Simulation summary

According to DFT-PBEsol, ScRuC2 (P4/nmm) has a cell volume per atom of 11 A^3/atom.

At the SevenNet-l3i5 (machine-learned potential) level, ordered Cs0.75Na0.25Te (Immm) shows a cell volume per atom of 51 A^3/atom.

At the DFT (r2SCAN) level, RuIrCuZn (F-43m) shows a cell volume per atom of 13 A^3/atom.

According to PET-OMat-S (machine-learned potential), wurtz-stannite Cu2CdSiS4 (at 2.5 GPa) has a cell volume per atom of 19 A^3/atom. Experiment gives Cu2CdSiS4 (Pmn21) at ambient pressure a volume of 19.24 Å³/atom (diffraction).